Compound & Symmetry & Case & Method & Remark & Top optical phonon [cm-1] & experiment \\
\hline
TaAgZnIn & P4mm & on the lattice of ZrAgZnIn & HSE06 hybrid DFT & without LO-TO splitting & 173 & - \\
AlCu$_{2}$Ti & Fm-3m & - & r2SCAN meta-GGA & without LO-TO splitting & 298 & - \\
Ga$_{3}$Hf$_{2}$Zr & Cmmm & (001) plane strained biaxially by +0.75% & MACE-MPA-0 (machine-learned potential) & without LO-TO splitting & 180 & - \\
GeLi$_{2}$PbS$_{4}$ & I-42m & uniaxial [001] strain of -2.4% & r2SCAN meta-GGA & without LO-TO splitting & 392 & - \\
AgCu$_{5}$ & P4/mmm & uniaxial [110] strain of +0.75% & PET-OMAD-S (machine-learned potential) & without LO-TO splitting & 245 & - \\
Zr$_{2}$Si (dizirconium silicide) & I4/mcm & ε$_{biax}$ = +1.6% in the (001) plane, all other strains zero & DFT (PBEsol) & without LO-TO splitting & 323 & - \\
Al$_{2}$WZn & I-4m2 & (001) plane strained biaxially by -1% & HSE06 hybrid DFT & without LO-TO splitting & 376 & - \\
KHClI & Pm & at 4 GPa & r2SCAN meta-GGA & without LO-TO splitting & 1122 & - \\
AgNiTi$_{4}$ & Cmmm & lattice fixed to that of Ti$_{4}$PdAg & r2SCAN meta-GGA & without LO-TO splitting & 298 & - \\
HfIn$_{2}$Zn$_{3}$ & P4/mmm & - & HSE06 hybrid DFT & without LO-TO splitting & 138 & - \\
γ′-tetracobalt nitride & - & ε$_{biax}$ = +2.4% in the (001) plane, all other strains zero & DFT (PBEsol) & without LO-TO splitting & 672 & - \\
AsCl$_{5}$Cs$_{2}$ & I4mm & lattice fixed to that of Fr$_{2}$AsCl$_{5}$ & DFT (PBEsol) & without LO-TO splitting & 360 & - \\
AlKO$_{4}$Sn & I-4 & - & SevenNet-0+D3(BJ) (machine-learned potential) & without LO-TO splitting & 801 & - \\
Ca$_{2}$CdSe$_{3}$ & Immm & - & vdW-DF3-opt2 & without LO-TO splitting & 277 & - \\
BiFeLa$_{3}$ & R3m & (0001) plane strained biaxially by +2% & r2SCAN meta-GGA & without LO-TO splitting & 133 & - \\
LaMg$_{2}$S$_{3}$ & P-3m1 & - & r2SCAN meta-GGA & without LO-TO splitting & 365 & - \\
Ba4CaTe5 & I4/mmm & - & HSE06 hybrid DFT & without LO-TO splitting & 165 & - \\
CuLaSeTe & R-3m & - & DFT (PBEsol) & without LO-TO splitting & 187 & - \\
CdNSc$_{3}$ & Pm-3m & - & DFT (PBEsol) & without LO-TO splitting & 441 & - \\
zircon-type scandium vanadate & - & at p = 6 GPa & r2SCAN meta-GGA & without LO-TO splitting & 971 & ScVO4 (I41/amd) at ambient pressure: highest zone-centre phonon 914.2 cm⁻¹ (powder, Raman) \\
Rb$_{2}$TeO$_{3}$ (rubidium tellurite) & P321 & - & HISS & without LO-TO splitting & 826 & - \\
Ga3BN2P2 & P-4m2 & - & DFT (PBEsol) & without LO-TO splitting & 709 & - \\
MgHfO$_{3}$ (magnesium hafnate) & R32 & - & DFT (PBEsol) & without LO-TO splitting & 752 & - \\
Cs$_{4}$H$_{4}$S$_{3}$Te & Cm & lattice fixed to that of Rb$_{4}$H$_{4}$TeS$_{3}$ & DFT (PBEsol) & without LO-TO splitting & 3966 & - \\